According to MS-B86bl, lithium hexafluoromolybdate(IV) in P312, No. 149 has a largest local magnetic moment (spin contribution) of 1.708 Bohr magnetons.
At the r2SCAN+D3(BJ) level, Sb<sub>4</sub>Se<sub>3</sub> in R-3m, No. 166 ((0001) biaxial strain, ε = +3%) shows an E<sub>strained</sub> − E<sub>unstrained</sub> of 11.94 meV per atom and an average of the two in-plane principal stresses (tension taken as positive) of 2.228 GPa.
At the PBEsol level, LiNaBi<sub>2</sub>Se<sub>4</sub> in P2/m, No. 10 shows a calculated E<sub>g</sub> (direct) of 1.067 eV.
At the HSE06 level, VCrCo<sub>6</sub> in P-6m2, No. 187 (remark: doubtful: it includes the strain energy of another functional's geometry) shows an E<sub>f</sub> of 0.7 eV atom⁻¹.
At the PBEsol level, CdSiF<sub>6</sub> in R-3, No. 148 shows a c<sub>33</sub> of 66.29 GPa, a c<sub>44</sub> of 36.89 GPa, a polycrystalline Poisson's ratio ν (Hill average) of 0.167, a polycrystalline longitudinal sound velocity of 3.594 km/s, an aggregate shear-wave velocity V<sub>S</sub> of 2.273 km/s and a Debye temperature derived from elastic moduli of 320.6 K.
At the PBEsol level, Ti4InGeN2 in P-6m2 shows a DOS within ~0.2 eV of E<sub>F</sub> of 0.535 states/eV per atom.
At the r2SCAN level, CrHfF<sub>6</sub> in I4/mmm, No. 139 (opposite spins on successive (001) layers) shows a largest local magnetic moment (spin contribution) of 3.760 Bohr magnetons and a total energy with respect to the ferromagnetically initialized calculation of -0.81 meV per Cr atom.
According to HSE06, Ag5Al2 in I4/mmm (at 5 GPa) has a DOS within ~0.2 eV of E<sub>F</sub> of 0.202 states/eV per atom.
According to PBEsol, InGa<sub>2</sub> in I4/mmm, No. 139 has a calculated density of 6.902 g/cm^3, a nearest-neighbor distance averaged over all atoms of 2.956 Å, a lattice parameter along the a axis of 3.108 Å, a lattice parameter c of 12.67 Å and an average nearest-neighbor distance at the 12-coordinate Ga site of 3.041 Å.
According to HSE06, TiVO<sub>4</sub> in I4<sub>1</sub>md, No. 109 (-1% [100] uniaxial strain) has a calculated band gap of 2.1 eV.
According to optPBE-vdW, Sc<sub>3</sub>TeS<sub>2</sub> in P-3m1, No. 164 (external pressure of 1 GPa) has a DOS within ~0.4 eV of E<sub>F</sub> of 0.607 states/eV per atom.
In the lab, IrS2 (Pnma) shows a volume of 16.54 Å³/atom (diffraction). At the PBEsol level, pyrite iridium disulfide shows a cell volume per atom of 15 A^3/atom.
According to r2SCAN, chalcopyrite cadmium germanium arsenide has a cell volume per atom of 25 A^3/atom.
At the OFR2 level, ordered In<sub>0.1</sub>Ga<sub>0.1</sub>Al<sub>0.8</sub>As<sub>0.4</sub>P<sub>0.6</sub> in Pm shows a directional harmonic mean hole mass ⟨1/m<sub>h</sub>*⟩⁻¹ of 0.300 m0 and an optical transition energy (median) of 4.608 eV.
At the EAM (force field) level, ZrPd8 in I4/mmm shows a minimum optical phonon frequency ω<sub>min</sub> at the Γ point (imaginary modes negative) of 86.95 cm-1.
According to HSE06, Fe<sub>2</sub>CoPtNi<sub>2</sub> in P4mm, No. 99 has a calculated band gap of 0.0 eV.
According to r2SCAN, RuPt<sub>2</sub>NiAl<sub>4</sub> in Cmmm, No. 65 has a lattice parameter along the a axis of 5.738 Å, a b lattice parameter of 12.15 Å, a lattice parameter c of 3.070 Å, a calculated density of 10.20 g/cm^3, a nearest-neighbor distance averaged over all atoms of 2.554 Å and a shortest Ru–neighbor distance in the first coordination shell of 2.553 Å.
At the r2SCAN+rVV10 level, C<sub>6</sub>H<sub>10</sub>Te<sub>6</sub> in C2, No. 5 (external pressure of 6 GPa) shows a DOS within ~0.4 eV of E<sub>F</sub> of 0.149 states/eV per atom.
At the r2SCAN level, LaNbB<sub>4</sub> in P6/mmm, No. 191 (remark: without LO-TO splitting) shows a maximum zone-center phonon frequency (no LO-TO splitting) of 749 cm-1.
Experiment gives CuBr (F-43m) at ambient pressure an electron mass of 0.28 m_e. At the PBEsol level, copper(I) bromide in P6<sub>3</sub>mc, No. 186 (external pressure of 3 GPa) shows a m<sub>e</sub>* of 0.13 m0.
At the DSH level, BaSrCa<sub>2</sub>Bi<sub>2</sub>O in I4mm, No. 107 (lattice fixed to that of BaSrCa<sub>2</sub>Sb<sub>2</sub>O) shows a calculated E<sub>g</sub> (direct) of 1.068 eV.
At the MACE-MPA-0 (machine-learned potential) level, MoRh3Al2 in P4/mmm shows a c<sub>44</sub> of 134.8 GPa, a polycrystalline Poisson's ratio ν (Hill average) of 0.277, a polycrystalline longitudinal sound velocity of 6.525 km/s, an aggregate shear-wave velocity V<sub>S</sub> of 3.625 km/s and a Debye temperature derived from elastic moduli of 500.0 K.
According to r2SCAN, Lu<sub>4</sub>FeMg<sub>3</sub> in P4/mmm, No. 123 has a DOS within ~0.2 eV of E<sub>F</sub> of 0.504 states/eV per atom, a G<sub>H</sub> of 35.37 GPa, a VRH Young's modulus of 87.54 GPa, a c<sub>11</sub> of 119.9 GPa, a c<sub>12</sub> of 16.73 GPa and a c<sub>13</sub> of 39.84 GPa.
At the PET-OMat-S (machine-learned potential) level, Ti<sub>2</sub>TaMn in I4/mmm, No. 139 shows a c<sub>44</sub> of 55.90 GPa, a polycrystalline Poisson's ratio ν (Hill average) of 0.331, a polycrystalline longitudinal sound velocity of 5.141 km/s, an aggregate shear-wave velocity V<sub>S</sub> of 2.582 km/s and a Debye temperature derived from elastic moduli of 345.3 K.